DFT results

Crystal & Symmetry & Case & Functional & Remark & Calculated electronic band gap [eV] & experiment \\
\hline
1T-PtS2 & P-3m1, trigonal & fixed PtSe2 cell & SCAN & - & 0.38 & unstrained PtS2 (P-3m1): band gap 0.95 eV \\
O6Pb2SnTi & Amm2, orthorhombic & +1.2% shear deformation between [010] and [001] & TPSS & doubtful: the cells may differ in a second way, such as a distortion that only some of them made, so their differences needn't come from the stated change & 2.26 & - \\
CdMgSSe & P3m1, trigonal & +1.2% (10-10) biaxial strain & vdW-DF-cx & - & 1.38 & - \\
NTa2 & P-3m1, trigonal & [0001] axis strained uniaxially by -1.2% & DFT-PBEsol & - & 0.00 & unstrained NTa2 (phase not stated): band gap 0 eV (metallic, no gap) \\
rock salt GaN & Fm-3m, cubic & - & DFT (LDA) & - & 0.62 & GaN (wurtzite, P63mc): band gap 3.42 eV \\
beta-Sn3N4 & P63/m & - & HSE06@PBE & - & 1.46 & Sn3N4 (Fd-3m): band gap 1.6 eV (powder, soft X-ray absorption and emission spectroscopy) \\
GeN8Si5 & Pm, monoclinic & - & GLLB-SC & - & 6.32 & - \\
FeGeMn & P63/mmc, hexagonal & +4.5% shear deformation between [1-100] and [0001] & DFT-PBEsol & - & 0.00 & - \\
ZrTiGe4O12 & C2 & +3.6% shear strain between [001] and [010] & TPSS & - & 3.39 & - \\
In8S2Se3Te3 & P3m1, trigonal & - & PBEsol+D3 & doubtful: the gap is so narrow that the bands may be crossed or inverted & 0.03 & - \\
HfS7SeSn3 & P3m1, trigonal & P = 4.5 GPa & HSE06@PBE & - & 1.26 & - \\
Ru3Sb4 & C2/m & +2.25% uniaxial strain along [010] & DFT-PBEsol & - & 0.00 & - \\
Fe2HfO6Zn & R3, rhombohedral & - & PBE0 & - & 4.40 & - \\
NbNi4 & I4/m, tetragonal & - & WC & - & 0.00 & - \\
CrCuIN & R3m, rhombohedral & - & rev-vdW-DF2 & not the ground state & 0.00 & - \\
cotunnite HfO2 & Pnma, orthorhombic & -2% (010) biaxial strain & HSE06@PBE & - & 5.54 & unstrained HfO2 (phase not stated): band gap 5.8 eV (approximate value) \\
GeSi6Sn & P-42m, tetragonal & P = 6 GPa & DFT-r2SCAN & - & 0.17 & - \\
GeSi2 & C2/m, monoclinic & -4.5% (001) biaxial strain & GFN1-xTB (tight binding) & - & 0.00 & - \\
HfN4TaZr2 & P3m1, trigonal & - & SCAN & - & 0.00 & - \\
BHf6Sn2 & P-62m, hexagonal & fixed Ti6BSn2 cell & DFT-PBE & - & 0.00 & - \\
KSrZrNbO6 & P4/nmm & - & DFT-r2SCAN & - & 1.39 & - \\
Be4CuP3 & P-6m2, hexagonal & P = 1 GPa & DFT-PBE & - & 0.00 & - \\
O5Ti4 & I4/m, tetragonal & P = 12 GPa & WC & - & 0.00 & - \\
GeN4Si2 & Cc, monoclinic & +1% (001) biaxial strain & HSE06@PBE & - & 4.63 & - \\